Computed values

We ran DFT (PBEsol) on NbCrMo$_{2}$C$_{2}$N$_{2}$ (#164) and found that its formation energy is -0.4 eV per atom. We ran MACE-MPA-0 (machine-learned potential) on In$_{2}$GaPBi$_{2}$ (#119) and found that its formation energy is 0.0 eV per atom. We ran r2SCAN+D3(BJ) on C$_{4}$H$_{5}$NO$_{4}$Te (#2) (remark: doubtful: it includes the strain energy of another functional's geometry) and found that its formation energy is -0.4 eV per atom. We ran RPA@r2SCAN on CrCuAl (I4mm) (remark: not the ground state; doubtful) and found that its formation energy is 0.0 eV per atom. We ran RPA@r2SCAN on GeZnSi2O6 (P3m1) and found that its formation energy is -1.7 eV per atom. When Ba2Cu2Cd2O5 (C2/m) is calculated with r2SCAN meta-GGA, the formation energy is -1.6 eV per atom. We ran DFT-LDA on Li$_{3}$NpS$_{4}$ (#15) (remark: doubtful: it includes the strain energy of another functional's geometry) and found that its formation energy is -1.3 eV per atom. When Pb$_{4}$Sn$_{3}$S$_{6}$Se (#8) is calculated with SG4, the formation energy is -0.5 eV per atom. When Ga$_{4}$AlB$_{3}$N$_{8}$ (#25) is calculated with BLYP (remark: doubtful: it includes the strain energy of another functional's geometry), the formation energy is -0.5 eV per atom. When Cu$_{5}$Pt$_{3}$ (#123) is calculated with DFT (PBEsol), the formation energy is -0.1 eV per atom. We ran r2SCAN meta-GGA on Sc$_{2}$IrNi$_{2}$Pt (#1) and found that its formation energy is -0.8 eV per atom. We ran HSE06 hybrid DFT on BaCaCu$_{8}$As$_{4}$ (#12) (remark: doubtful: it includes the strain energy of another functional's geometry) and found that its formation energy is -0.4 eV per atom. When D019 Ti3Sn (P63/mmc) is calculated with r2SCAN meta-GGA, the formation energy is -0.3 eV per atom. We ran HSE06 hybrid DFT on MoVGaC (#164) (remark: doubtful: it includes the strain energy of another functional's geometry) and found that its formation energy is -0.4 eV per atom. We ran HSE06 hybrid DFT on PtNi$_{2}$CuRu$_{4}$ (#99) and found that its formation energy is 0.3 eV per atom. We ran r2SCAN meta-GGA on Cu$_{2}$PtNiAl$_{4}$ (#74) and found that its formation energy is -0.6 eV per atom. When CsTaBr$_{3}$ (#194) is calculated with r2SCAN meta-GGA, the formation energy is -1.2 eV per atom. When Na$_{2}$ScSbSe$_{2}$S$_{2}$ (#10) is calculated with DFT (PBEsol), the formation energy is -1.2 eV per atom. We ran vdW-DF on ε1-Cu3Ge (Pmmn) (remark: doubtful: it includes the strain energy of another functional's geometry) and found that its formation energy is 0.1 eV per atom. When LaY$_{2}$O$_{4}$I (#123) is calculated with MACE-MPA-0 (machine-learned potential), the formation energy is -3.3 eV per atom. We ran HSE06 hybrid DFT on VTi$_{2}$Si$_{3}$C$_{6}$ (#156) (remark: doubtful: it includes the strain energy of another functional's geometry) and found that its formation energy is -0.1 eV per atom. When Au$_{3}$InSn$_{2}$ (#99) is calculated with DFT-LDA (remark: doubtful: it includes the strain energy of another functional's geometry), the formation energy is -0.1 eV per atom. When C$_{7}$H$_{4}$F$_{2}$Se (#11) is calculated with r2SCAN+D3(BJ)-ATM, the formation energy is -0.2 eV per atom. We ran MACE-MPA-0 (machine-learned potential) on Sr$_{4}$Ni$_{3}$PtIn$_{4}$ (#6) and found that its formation energy is -0.4 eV per atom. When MnBO3 (R-3c) is calculated with r2SCAN meta-GGA, the formation energy is -2.3 eV per atom. When Sr$_{6}$In$_{2}$O (#225) is calculated with MACE-MPA-0 (machine-learned potential), the formation energy is -0.8 eV per atom. When Cd2HgZn2Te5 (R3m) is calculated with r2SCAN meta-GGA, the formation energy is -0.5 eV per atom. We ran MACE-MPA-0 (machine-learned potential) on rutile titanium dioxide (#136) and found that its formation energy is -3.2 eV per atom. In experiments on it, the formation enthalpy is -943.9 kJ/mol (298 K, CODATA review of thermochemical data). When WRh2 (I4/mmm) is calculated with MACE-MPA-0 (machine-learned potential), the formation energy is -0.2 eV per atom. We ran r2SCAN+D3(BJ) on SiBr$_{3}$At (#31) and found that its formation energy is -1.0 eV per atom. We ran r2SCAN meta-GGA on YHfPt6 (P4/mmm) and found that its formation energy is -1.1 eV per atom. We ran r2SCAN meta-GGA on BaNiPb$_{2}$ (#63) and found that its formation energy is -0.4 eV per atom.